r2SCAN+rVV10 gives TlReO4 in P-1 a bulk modulus K of 25 GPa. When TlReO4 (phase not stated) is measured, the bulk modulus is 26 GPa.

PBEsol+U+V predicts that rhombohedral cobalt titanate (CoTiO$_3$) in R3c (element: Co) has a mean U_LR of 7.56 eV, an average metal–ligand intersite Hubbard V from linear response of 0.90 eV and a d character of the VBM (PBEsol+U+V) of 21 %.

GGA-PBEsol predicts that tetragonal KAgSe in P4/nmm has an average volume per atom of 25.1 Å^3/atom. In experiments on it, the volume is 25.84 Å³/atom (diffraction).

r2SCAN+U predicts that tetragonal HgMn$_2$O$_4$ in I4$_1$/amd has a largest site-resolved magnetic moment of 3.36 Bohr magnetons and a volume magnetization μ$_{0M}$ of 0.00 T.